Formula & Space group & Case & experiment & Method & Remark & Result \\
\hline
CsCl-type TlBr & Pm$\bar{3}$m, no. 221 & - & longitudinal speed of sound 2.133 km/s (CsCl type, single crystal, 293 K, Hill average of single-crystal constants, ultrasonic pulse), transverse speed of sound 1.096 km/s (CsCl type, single crystal, 298 K, Hill average of single-crystal constants, ultrasonic pulse), Debye temperature 116 K (cubic, single crystal) & GGA-PBEsol & - & longitudinal velocity of sound 2.30 km s⁻¹; transverse acoustic velocity 1.18 km s⁻¹; Debye temperature 127 K \\
K2ZnSn2Se6 & P4/ncc & - & volume 29.55 Å³/atom (293 K, diffraction) & rev-vdW-DF2 & - & cell volume per atom 29.8 A^3/atom \\
rhombohedral Bi$_{2}$Te$_{3}$ & R$\bar{3}$m, no. 166 & - & shear modulus 18 GPa (polycrystal, 300 K, resonant ultrasound), Young's modulus 47 GPa (polycrystal, 300 K, resonant ultrasound), C11 68.47 GPa (single crystal, 300 K, sound velocity), C12 21.77 GPa (single crystal, 300 K), C13 27.04 GPa (single crystal, 300 K) & r2SCAN0 & - & rigidity modulus μ of the isotropic aggregate 12.8 GPa; isotropic Young's modulus 31.8 GPa; isotropic Poisson's ratio 0.243; second-order elastic constant C$_{11}$ 66.3 GPa; second-order elastic constant C$_{12}$ 17.9 GPa; second-order elastic constant C$_{13}$ 9.9 GPa \\
D03 Mn$_{3}$Si & - & - & - & GGA-PBEsol & in its own antiferromagnetic order & total magnetic moment per atom 0.00 Bohr magnetons per atom \\
defect chalcopyrite ZnGa$_{2}$Se$_{4}$ & - & - & - & GGA-PBE & - & E$_{f}$ -0.65 eV per atom \\
defect chalcopyrite CdGa$_{2}$S$_{4}$ & - & - & a = 5.577, c = 10.08 Å (defect chalcopyrite, 298 K) & revPBE+D3 & - & a-axis lattice constant 5.488 Å; c-axis length 10.140 Å \\
Er-211 (BaEr$_{2}$CuO$_{5}$) & - & - & - & PBE0 & in its own antiferromagnetic order; 4f moments left out & total magnetic moment per atom 0.00 Bohr magnetons per atom \\
lacunar spinel AlV$_{4}$S$_{8}$ & F$\bar{4}$3m, no. 216 & - & - & vdW-DF3-opt2 & - & cell volume per atom 16.9 A^3/atom \\
spinel ZnCr$_{2}$Se$_{4}$ & - & - & optical gap 1.28 eV (spinel, optical measurement) & vdW-DF2 & - & calculated E$_{g}$^dir 0.35 eV \\
double hexagonal close-packed La & - & - & - & HSE06+D3 & - & local spin moment on La 0.00 Bohr magnetons \\
BeBr$_{2}$ & Ibam, no. 72 & - & - & optB88-vdW & - & calculated E$_{g}$^dir 5.29 eV \\
α-Bi$_{2}$O$_{3}$ & - & - & Bi2O3 (β, tetragonal, P-421c): band gap 2.58 eV & PBE0 & - & calculated E$_{g}$^dir 4.38 eV \\
TlTaS$_{3}$ & Pnma, no. 62 & - & volume 22.97 Å³/atom (diffraction) & vdW-DF-cx & - & cell volume per atom 22.5 A^3/atom \\
PdCrO$_{2}$ delafossite & - & - & - & r2SCAN+D3 & - & second-order elastic constant C$_{33}$ 561 GPa; second-order elastic constant C$_{44}$ 47.2 GPa; second-order elastic constant C$_{66}$ 75.6 GPa \\
MoPt & Pmma, no. 51 & - & - & revTPSS & - & cell volume per atom 14.9 A^3/atom \\
Tl4Nb2S11 & P-1 & - & - & HSE & - & E$_{f}$ -0.63 eV per atom \\
alpha-MoO$_{3}$ & Pnma, no. 62 & - & - & B3LYP & it relaxed far from the starting structure; the highest polar mode's & zone-centre transverse optical phonon frequency 1074 cm^-1 \\
Ba$_{2}$ZnV$_{2}$O$_{8}$ & P2$_{1}$/c, no. 14 & - & - & HSEsol & - & a-axis lattice constant 7.842 Å; lattice parameter b 16.025 Å; c-axis length 6.106 Å; beta 90.41 degrees \\
Tl$_{2}$CdSnSe$_{4}$ & I$\bar{4}$2m, no. 121 & using the r2SCAN-rVV10 relaxed structure & band gap 1.39 eV (optical) & HISS & - & calculated E$_{g}$^dir 1.25 eV \\
Fe$_{2}$P & P$\bar{6}$2m, no. 189 & - & formation enthalpy -161 kJ/mol (298 K) & r²SCAN & - & E$_{f}$ -0.31 eV per atom \\
Mn5Si3-type Zr$_{5}$Si$_{3}$ & - & - & volume 18.71 Å³/atom (diffraction) & PBE+D3 & - & cell volume per atom 18.7 A^3/atom \\
spinel FeCr$_{2}$S$_{4}$ & - & - & Debye temperature 250 K (cubic spinel, Moessbauer Debye temperature, Moessbauer spectroscopy) & rVV10 & - & longitudinal velocity of sound 5.97 km s⁻¹; transverse acoustic velocity 3.23 km s⁻¹; Debye temperature 413 K \\
Ca5(BO3)3F & Cm & - & - & optB88-vdW & - & E$_{f}$ -3.27 eV per atom \\
MnSn$_{2}$ & I4/mcm, no. 140 & - & ordered moment 2.33 μB (tetragonal, for Mn, 4.2 K) & B3LYP & - & local spin moment on Mn 4.06 Bohr magnetons \\
Fe$_{3}$Si & Fm$\bar{3}$m, no. 225 & - & volume 11.34 Å³/atom (diffraction) & B3LYP & - & cell volume per atom 12.5 A^3/atom \\
MoF$_{5}$ & C2/m, no. 12 & - & formation enthalpy -1385 kJ/mol & PBE0 & it relaxed far from the starting structure & E$_{f}$ -2.59 eV per atom \\
Zn$_{3}$In$_{2}$S$_{6}$ & P3m1, no. 156 & - & band gap 2.8 eV (optical absorption) & r²SCAN & - & calculated E$_{g}$^dir 0.23 eV \\
Ba$_{2}$SmInTe$_{5}$ & Cmc2$_{1}$, no. 36 & - & volume 35.76 Å³/atom (153 K, diffraction) & optB86b-vdW & - & cell volume per atom 36.2 A^3/atom \\
columbite CoNb$_{2}$O$_{6}$ & - & - & - & HSE06+D3 & D3 may have made this false & local spin moment on Co 2.62 Bohr magnetons \\
Cr3Si-type Nb$_{3}$Al & - & - & formation enthalpy -0.2 eV/atom (powder, 298 K, Knudsen effusion vapour pressure) & r2SCAN0 & - & E$_{f}$ -0.29 eV per atom \\
L21 Pd$_{2}$HfAl & - & - & a = 6.376 Å (L2_1 Heusler, polycrystal, powder XRD) & HSE06+D3 & - & a-axis lattice constant 6.300 Å \\
cubic GaP & - & - & zone-centre LO phonon 401.9 cm⁻¹ & GGA-PBE & - & ω$_{max}$(Γ) with LO-TO splitting 379 cm^-1; Γ-point LO phonon wavenumber 379 cm^-1 \\